compound, symmetry, case, functional, remark, result, experiment
K4ZnBiSb, R3m, -, DFT-PBEsol, -, V/N 43 Å³/atom, -
A15 Nb₃Au, -, +0.5% (110) biaxial strain, DFT-HSE06, -, calculated energy band gap 0.0 eV, "unstrained Nb3Au (Pm-3n): band gap = 0 eV (a metal, no gap)"
ZrWSi, Fmmm, -, DFT-PBEsol, -, polycrystalline longitudinal sound velocity 5.759 km s⁻¹; polycrystalline shear wave velocity 3.271 km s⁻¹; Debye temperature from elastic constants 429.2 K, -
ScNbMoGa, P4mm, "under biaxial strain of +1% in the (110) plane, other dimensions fixed", DFT-r2SCAN, -, wavenumber of the lowest-lying optical phonon at the Brillouin zone centre (negative if imaginary) 109.4 cm⁻¹, -
Ba₂Zn₂PSbF₂, P4mm, -, DFT-r2SCAN, -, mass density 5.553 g/cm3; average nearest-neighbor distance ⟨dNN⟩ 2.610 Å; a-axis length 4.284 Å; c-axis lattice parameter 9.712 Å; average P-site bond length (4 nearest neighbors) 2.547 Å, -
MgCuGa, P6̄2m, cell parameters taken from MgCuAl, DFT-PBEsol, -, ρ(300 K) 11 μΩ cm, -
Zr3CuPd2Al3, P-62m, -, DFT-PBEsol, -, V/N 17 Å³/atom, -
InGa₃N₄, I4̄2m, -, r²SCAN+D3(BJ), -, V/N 12 Å³/atom, -
MgTe, Fm-3m, +1% biaxial strain in the (001) plane, r²SCANh, -, calculated minimum direct energy gap 3.213 eV, unstrained MgTe (F-43m): band gap = 3.6 eV
WCuAl₄, P4/mmm, -, DFT-PBEsol, -, density of states within about 0.2 eV of the Fermi energy 0.401 states/eV per atom; orientationally averaged unscreened plasma frequency 4.430 eV; ab-plane unscreened plasma frequency 4.348 eV; free-carrier plasma energy in the c direction 4.590 eV; directionally averaged resistivity–mean free path product 15.78 10⁻¹⁶ Ω m²; basal-plane ρλ 15.93 10⁻¹⁶ Ω m², -
InGa₅AlAs₇, R3m, -, TASK, -, orientationally averaged effective hole mass (harmonic average) 0.244 m₀, -
NaLiNb2O4, P-3m1, 1 + 1 superlattice, DFT-r2SCAN, -, orientationally averaged effective hole mass (harmonic average) 0.666 m₀, -
Mg₂CdSn₂Te₅, R3m, -, HISS, -, calculated minimum direct energy gap 1.064 eV; orientationally averaged effective hole mass (harmonic average) 0.822 m₀, -
Li₂LaGaO₄, I4̄2m, cell parameters taken from Li₂LaAlO₄, r²SCAN+D3(BJ)-ATM, -, low-frequency dielectric constant 13, -
Nb₃Zn₂In, P4/mmm, -, r²SCAN-L, -, density of states within about 0.2 eV of the Fermi energy 0.498 states/eV per atom, -
KAgO, P4/nmm, -, DFT-HSE06, -, a-axis length 3.913 Å; c-axis lattice parameter 6.811 Å; mass density 5.190 g/cm3; average nearest-neighbor distance ⟨dNN⟩ 2.600 Å, "KAgO (tetragonal, I-4): density = 4.01 g/cm³ (directly measured density)"
LaSbO4, Cmmm, -, PET-OMAD-S (machine-learned potential), -, V/N 15 Å³/atom, -
MgTi₂Ir, Fm3̄m, -, AM05+SOC, -, calculated energy band gap 0.0 eV, -
CsCa₄P₂As, P4/mmm, -, DFT-r2SCAN, -, V/N 35 Å³/atom, -
alpha-PbO2-type TiO₂, -, shear strain of +3.6% between the [001] and [100] directions, DFT-r2SCAN, -, average nearest-neighbor distance ⟨dNN⟩ 1.871 Å; minimum first-shell distance around O 1.861 Å; longest O bond length in the first coordination shell 2.113 Å, -
Ti₅Al₂, C2/m, pressurized to 6 GPa, DFT-PBEsol, -, calculated energy band gap 0.0 eV, -
PtSSe, C2/m, -, rev-vdW-DF2, -, V/N 22 Å³/atom, -
BaMg2Ge2, Fmmm, -, DFT-HSE06, -, calculated energy band gap 0.0 eV, -
CdHgZn2Se4, R3m, -, Stillinger-Weber (force field), without LO-TO splitting, highest optical phonon frequency at Γ 321 cm⁻¹, -